We ran r2SCAN+rVV10 on marcasite LiO2 (metal: Li, start: crystal) and found that its lower limit of the electrochemical stability window vs. Li is 3.15 V, its specific capacity for the first step of reduction by lithium is 688 mAh/g, its upper limit of the electrochemical stability window vs. Li is 3.11 V and its specific capacity for lithium removal in the first oxidation step is 688 mAh/g.
When α-Sn2Pd is calculated with DFT (r2SCAN), the heat of formation is -0.3 eV/atom. As measured, it has a formation enthalpy of -150 kJ/mol, or -0.518 eV per atom (at 300 K, by direct drop calorimetry).
When cubic AlCuNiLi in F-43m is calculated with DFT (r2SCAN), the magnetic moment is 0.0 Bohr magnetons per atom.
We ran hybrid DFT (HSE06) on orthorhombic Ta2Sr2Ba4O11 in Amm2 and found that its calculated bandgap is 4.6 eV.
We ran PBEsol against the same mixture on GeF2 in P212121 (compare: mixture) and found that its formation energy with respect to competing phases (PBEsol) is -13 meV per atom.
When rhombohedral HgLuKTe3 in R3m is calculated with DFT (r2SCAN), the volume is 35 Å^3/atom.
We ran DFT (r2SCAN) on Mg2ZnN2 in P3m1 and found that its heat of formation is -0.6 eV/atom.
We ran DFT (PBE) on AgBi3Te3S2 in R3m and found that its density is 6.93 g/cm3, its energy relative to competing phases is 25 meV per atom and its cohesive energy (E_coh) is 2.85 eV/atom.
We ran DFT (r2SCAN) on tetragonal Rh4SrSi4 in P4_2/nmc and found that its magnetic moment is 0.0 Bohr magnetons per atom.
We ran DFT (r2SCAN) on MnScO3 in Cc (remark: the magnetic order is undecided) and found that its highest magnetic moment on any atom is 3.29 μ_B, its saturation magnetic polarisation Js is 0.86 T and its E(lowest non-FM order) − E(FM) is 4.7 meV per magnetic atom. As measured, MnScO3 (hexagonal YMnO3 type, P63cm) has an ordered moment of 4 μB (for Mn, approximate, neutron diffraction).
We ran r2SCAN+rVV10 with independent particles and HSE06's gap, where absorption reaches 1 per μm on tetragonal Sn2AcKO6 in I-42m (gap: HSE06, wavelength: 589, thickness: 500) (remark: by direct transitions alone, 0.63 eV above the indirect gap) and found that its optical absorption edge taken at α = 1 μm⁻¹ is 3.82 eV.
We ran r2SCAN+rVV10 on tetragonal SnAl2Te4 in P4/n and found that its heat of formation is -0.4 eV/atom.
When monoclinic Sb3S4I in P2_1/m is calculated with hybrid DFT (HSE06), the calculated direct band gap is 1.72 eV.
When monoclinic Mn3Co2LiO8 in C2/m (element: Mn) is calculated with PBEsol+U+V (U and V by linear response), the maximum atomic moment m_max within PBEsol+U+V is 3.35 μ_B.
We ran DFT (r2SCAN) on triclinic WKSbO6 in P-1 and found that its magnetic moment is 0.0 Bohr magnetons per atom.
We ran hybrid DFT (HSE06) on LiMn4GaSe6 in P63 and found that its volume is 25 Å^3/atom.
When rhombohedral Y3Fe2O12B3 in R3 is calculated with r2SCAN+U, the magnetic moment is 0.0 Bohr magnetons per atom.
When orthorhombic NaSbO3 in Fddd is calculated with hybrid DFT (HSE06), the calculated bandgap is 4.3 eV. Experiment gives NaSbO3 (ilmenite, R-3) a band gap of 3.6 eV.
We ran DFT (r2SCAN) on monoclinic TiNa2SbO5F in Pc and found that its shear modulus G is 90.8 GPa and its Young's modulus (Y) is 222 GPa.
We ran DFT (r2SCAN) on tetragonal Ti3CrN3 in P4/mmm and found that its volume is 10 Å^3/atom.
When LaPtSn in P63mc is calculated with DFT (r2SCAN), the magnetic moment is 0.0 Bohr magnetons per atom.
We ran DFT (PBE) on tetragonal Co2Fe2Lu in I4/mmm and found that its heat of formation is -0.1 eV/atom.
We ran r2SCAN+U on triclinic HfCrF6 in P-1 and found that its volume is 16 Å^3/atom.
We ran DFT (r2SCAN) on cubic RhNaRb2F6 in Fm-3m and found that its volume is 15 Å^3/atom. Experimentally, it has a volume of 15.31 Å³/atom (diffraction).